compound & space group & case & functional & remark & result & experiment \\
\hline
Pd$_{4}$In$_{3}$ & R-3 & +2.25% [1-100] uniaxial strain, lateral dimensions fixed & r²SCAN+D3(BJ)-ATM & - & density of states within about 0.4 eV of the Fermi level 0.347 states/eV per atom & - \\
VO$_{2}$ & I4$_{1}$/amd & - & RPA@r²SCAN & - & formation energy -2.4 eV per atom & V2O4 (alpha, P21/c): formation enthalpy = -1427.2 kJ/mol (298 K) \\
WCo$_{3}$Si$_{5}$ & I-4m2 & (001) plane strained biaxially by -0.8% & DFT-r2SCAN & - & strain normal to the (001) plane 0.898 % & - \\
C7H7ClO4 & P-1 & at 0.5 GPa & r²SCAN+D3(BJ) & - & volume 10 Å³ per atom & C7H7ClO4 (P-1) at ambient pressure: volume = 10.36 Å³/atom (120 K, diffraction) \\
AuNbS$_{3}$ & P2$_{1}$/m & - & r²SCAN+D3(BJ) & - & lattice constant a 7.454 Å; lattice constant b 3.284 Å; lattice constant c 9.043 Å; density 6.088 g/cm³; mean distance to the nearest neighbour 2.361 Å; β of the conventional cell 107.9 ° & - \\
AuSeO$_{3}$ & P2$_{1}$/m & - & SevenNet-0 (machine-learned potential) & without LO-TO splitting & highest zone-center phonon 746 cm⁻¹ & - \\
Na$_{4}$K$_{2}$I$_{5}$Cl & C2/m & +3.6% [010]/[001] shear strain & DSH & doubtful: the differences between the cells may be largely numerical noise or rounding & calculated band gap 5.9 eV & - \\
InB3Al4N8 & R3m & - & DFT-r2SCAN & - & hole mass (harmonic mean over directions) 0.745 m_e & - \\
Sn3SiC & Cm & - & SevenNet-l3i5 (machine-learned potential) & - & bulk modulus 61 GPa & - \\
SrPt$_{2}$O$_{6}$ & P-31m & - & rSCAN & doubtful: it includes the strain energy of another functional's geometry & formation energy -1.2 eV per atom & - \\
C16H22N2O4S & P1 & - & HISS & - & calculated band gap 2.9 eV & - \\
CuAuBi$_{2}$Te$_{6}$ & Cm & [001] axis strained uniaxially by +1.6% & DFT-PBEsol & - & volume 33 Å³ per atom & - \\
AgMnZnAsTe$_{4}$ & I-4 & - & BEEF-vdW & - & electron effective mass 2.18 electron masses & - \\
Sc$_{2}$Ga$_{4}$AlInO$_{12}$ & C2 & - & DFT-PBEsol & - & electron effective mass 0.34 electron masses & - \\
C$_{13}$H$_{10}$N$_{4}$O$_{5}$ & C2 & P = 1.5 GPa & r²SCAN+D3(BJ) & - & lattice constant a 19.87 Å; lattice constant b 4.661 Å; lattice constant c 6.515 Å; density 1.772 g/cm³; mean distance to the nearest neighbour 1.147 Å; shortest distance from O to its first shell of neighbours 1.223 Å & C13H10N4O5 (C2): a = 20.95, b = 4.712, c = 6.715 Å (single crystal, single-crystal X-ray diffraction, on the paper's own axes) \\
TaNbFe$_{4}$ & P-3m1 & - & GAM & - & density of states within about 0.4 eV of the Fermi level 0.981 states/eV per atom; spin polarisation near the Fermi level 19.90 %; largest spin moment on one atom 2.551 μB & - \\